DFT results

Crystal  Space group  Case  measured  Theory  Cell volume per atom [Å³ per atom]
gallium aluminum arsenide (Ga2AlAs3)  P3m1  -  -  DFT (LDA)  22.5
B2 LiAg  -  -  volume = 15.90 Å³/atom (diffraction)  PET-OMAD-S (machine-learned potential)  15.0
TiSn3S4Se4  C2/m  -1.2% uniaxial strain along [001]  -  DFT-PBEsol  23.7
α-Al2S3  P61  -  -  PET-MAD-S 1.6 (machine-learned potential)  21.3
ordered Mg0.5Zn0.5O  R-3m  -  -  MACE-MPA-0 (machine-learned potential)  9.9
lead strontium hafnium oxide (PbSrHf2O6)  P4/mmm  at 3 GPa  -  DFT-PBE  14.0
zirconium tantalum germanide (ZrTa3Ge4)  Pmm2  -  -  DFT-PBE  17.7
Ti4CN  I-4m2  -0.5% biaxial strain in the (001) plane  -  DFT-PBEsol  12.6
BiSb3Se6  R3m  -  -  r2SCAN+D3(BJ)  27.5
ruthenium iridium oxide (RuIr3O8)  R-3  -  -  DFT-r2SCAN  9.7
ScInSi2O7  C2  at 6 GPa  -  DFT-PBEsol  11.4
zirconium niobium nitride (ZrNbN2)  I41/amd  -  -  PET-OMAD-S (machine-learned potential)  11.1
ZrCo2NiGe4  Pm  -  -  DFT-r2SCAN  14.8
titanium aluminum iodide (Ti5AlI2)  I4/mmm  -1% uniaxial strain along [001]  -  PBE+D3(BJ)  20.9
Hf2Nb3 intermetallic  Fmmm  -0.75% biaxial strain in the (100) plane  -  DFT-PBEsol  19.0
HP3-silicon disulfide  -  +1.5% biaxial strain in the (001) plane  unstrained SiS2 (I-42d): volume = 21.34 Å³/atom (diffraction)  DFT-r2SCAN  22.6
rock salt germanium selenide  Fm-3m  at 3 GPa  GeSe (Pnma) at ambient pressure: volume = 22.57 Å³/atom (diffraction)  DFT-PBEsol  20.6
TaWS4  P-6m2  -  -  rev-vdW-DF2  18.7
rock salt tin monosulfide  Fm-3m  -  volume = 24.39 Å³/atom (diffraction)  DFT-r2SCAN  24.5
Pt3Zn3AlIn intermetallic  Amm2  -  -  DFT-PBE  15.8
zirconium niobium carbide (ZrNbC2)  R-3m  -  -  DFT-PBEsol  11.8
titanium tantalum niobium carbide (TiTa2NbC4)  R3m  +2% biaxial strain in the (0001) plane  -  DFT-PBEsol  11.0
palladium  -  +0.5% uniaxial strain along [111]  unstrained Pd (Fm-3m): volume = 14.71 Å³/atom (diffraction)  PET-OMAD-S (machine-learned potential)  14.6
InBP2  P3m1  -  -  DFT-PBEsol  17.7
ordered Zn0.5Cd0.5Se0.25Te0.75  C2  -  -  DFT-PBEsol  29.3
Ge3NbSe8  Pm-3m  at 4.5 GPa  -  PET-OMat-S (machine-learned potential)  21.9
NiV2O6  P-1  -  volume = 10.88 Å³/atom (diffraction)  PET-OMat-S (machine-learned potential)  11.4
ordered Mg0.5Zn0.5S0.75Se0.25  Amm2  +1% biaxial strain in the (100) plane  -  PET-OMat-S+D3(BJ) (machine-learned potential)  21.9
SbB3P4  R3m  at 3 GPa  -  DFT-PBE  14.4
magnesium zinc oxide (Mg4Zn3O7)  R-3m  +1.5% uniaxial strain along [1-100]  -  DFT-r2SCAN  9.6
gallium nitride  -  -  volume = 11.52 Å³/atom (diffraction)  DFT-PBE  12.1
ordered Cd0.8Hg0.2Se  P3m1  -1.2% biaxial strain in the (0001) plane  -  DFT-PBEsol  28.1